At the Boltzmann equation in r2SCAN level, KNaO in P4/nmm shows a r2SCAN direction-averaged lattice thermal conductivity κ_L at room temperature of 2.18 W m⁻¹ K⁻¹. As measured, ScBO3 (R-3c) has a thermal conductivity of 23 W/(m K) (along c, 300 K, absolute steady-state longitudinal heat flow). According to Boltzmann equation in r2SCAN, calcite-type ScBO3 has a r2SCAN direction-averaged lattice thermal conductivity κ_L at room temperature of 17.9 W m⁻¹ K⁻¹, a κ_ph anisotropy ratio (max/min, 300 K, r2SCAN-BTE) of 1.07, a lattice thermal conductivity along the least conductive direction at room temperature (BTE, r2SCAN) of 17.16 W m⁻¹ K⁻¹ and a r2SCAN Boltzmann-equation mean phonon linewidth relative to frequency at room temperature of 1.1 %. At the Boltzmann equation in r2SCAN level, RbScO2 in P6_3/mmc shows a r2SCAN direction-averaged lattice thermal conductivity κ_L at room temperature of 8.9 W m⁻¹ K⁻¹, a κ_ph anisotropy ratio (max/min, 300 K, r2SCAN-BTE) of 1.40, a lattice thermal conductivity along the least conductive direction at room temperature (BTE, r2SCAN) of 7.03 W m⁻¹ K⁻¹ and a r2SCAN Boltzmann-equation mean phonon linewidth relative to frequency at room temperature of 2.4 %.